Computed values

PET-OMat-S (machine-learned potential) predicts that Fe9Ga2Al in I4/mmm, tetragonal has an atomic volume of 11.8 Å3/atom.

PET-OMat-S (machine-learned potential) predicts that Mn4Ir3RhSi4 in Pm, monoclinic (-0.8% strain applied along the [010] axis) has an atomic volume of 13.9 Å3/atom.

r2SCAN+rVV10 predicts that alpha-LiFeO2-type LiInO2 (ε_biax = -1.5% in the (001) plane) has an atomic volume of 10.7 Å3/atom.

PBE predicts that cubic CaZrO3 has an atomic volume of 14.1 Å3/atom. Experiment gives it a volume of 12.99 Å³/atom (diffraction).

PET-MAD-S 1.6+D3(BJ) (machine-learned potential) gives ordered BaZr0.5Ti0.5O3 in Amm2, orthorhombic (ε_biax = -1% in the (100) plane) an atomic volume of 13.7 Å3/atom.

PET-OMat-S+D3(BJ) (machine-learned potential) gives K2PtC2 in P-3m1, trigonal (ε_biax = +1% in the (0001) plane) an atomic volume of 24.0 Å3/atom.

PBEsol predicts that zinc-blende InP in F-43m (-3% biaxial strain in the (001) plane) has an atomic volume of 24.6 Å3/atom. Experiment gives unstrained InP (F-43m) a volume of 25.03 Å³/atom (diffraction).

GFN1-xTB (tight binding) gives In4PAs3 in Pm an atomic volume of 27.6 Å3/atom.

BLYP predicts that ordered In0.75Al0.25As0.75Sb0.25 in Pmm2, orthorhombic has an atomic volume of 31.7 Å3/atom.

PBEsol gives ordered HgS0.5Te0.5 in P3m1, trigonal (ε_biax = -2% in the (0001) plane) an atomic volume of 29.2 Å3/atom.

PET-OMAD-S (machine-learned potential) gives ordered Sn0.125Ge0.625Si0.25 in R3m, rhombohedral an atomic volume of 23.3 Å3/atom.

PBEsol gives ordered CdS0.375Te0.625 in P3m1, trigonal (+1% strain applied along the [0001] axis) an atomic volume of 30.6 Å3/atom.

r2SCAN predicts that Nb3Al5 in Pmmm, orthorhombic has an atomic volume of 16.2 Å3/atom.

PET-OMat-S (machine-learned potential) predicts that MgHfHg6 in P-6m2, hexagonal has an atomic volume of 22.2 Å3/atom.

PBEsol gives Cu2Cd3P10 in R3m, rhombohedral (+1% strain applied along the [1-100] axis) an atomic volume of 18.9 Å3/atom.

PET-OMat-S (machine-learned potential) gives La2ScFeO6 in R-3, rhombohedral (P = 10 GPa) an atomic volume of 11.8 Å3/atom.